Simulation summary

KNaS (P63/mmc) | HSE | cell volume per atom 25.9 Å³/atom
AgTlS (P-6m2, #187) | r²SCAN | cell volume per atom 24.5 Å³/atom
Ti3Te (Pm-3m, #221) | GGA-PBEsol | cell volume per atom 17.0 Å³/atom
beta-cristobalite SiO2 (I-42d, #122), +4.5% biaxial strain parallel to (100) | GGA-PBEsol | cell volume per atom 16.9 Å³/atom; vs experiment: unstrained SiO2 (P3121): volume = 12.58 Å³/atom (diffraction)
Sr4AsSbBr2 (P2/m, #10) | B1WC | cell volume per atom 33.9 Å³/atom
Ra2SrHf2O7 (I4/mmm) | GGA-PBEsol | cell volume per atom 15.8 Å³/atom
Sn2PbSi (C2, #5) | GGA-PBEsol | cell volume per atom 31.9 Å³/atom
Sc7Ti (P-6m2, #187) | PET-OMAD-S (machine-learned potential) | cell volume per atom 22.5 Å³/atom
AgCuMn2O4 (P-6m2, #187) | PET-OMat-S (machine-learned potential) (remark: not the ground state) | cell volume per atom 12.6 Å³/atom
LiCuGa2Se2S2 (C2, #5), +2.4% biaxial strain parallel to (010) | PET-OMat-S+D3(BJ) (machine-learned potential) | cell volume per atom 20.7 Å³/atom
In5N2AsSb2 (Cm) | PET-MAD-S 1.6 (machine-learned potential) | cell volume per atom 24.4 Å³/atom
Li4RaSb2 (R-3m) | HSE | cell volume per atom 25.4 Å³/atom
LuNbO4 (P2/c, #13) | MACE-MPA-0+D3(BJ) (machine-learned potential) | cell volume per atom 11.8 Å³/atom
BaSr2Al2MoO9 (P-3m1, #164) | PET-MAD-S 1.6+D3(BJ) (machine-learned potential) | cell volume per atom 11.5 Å³/atom
Na2AcYS4 (P2/m, #10) | MS0 | cell volume per atom 25.0 Å³/atom
SrZn2AlGe (I4mm, #107) | MS-PBEl | cell volume per atom 20.7 Å³/atom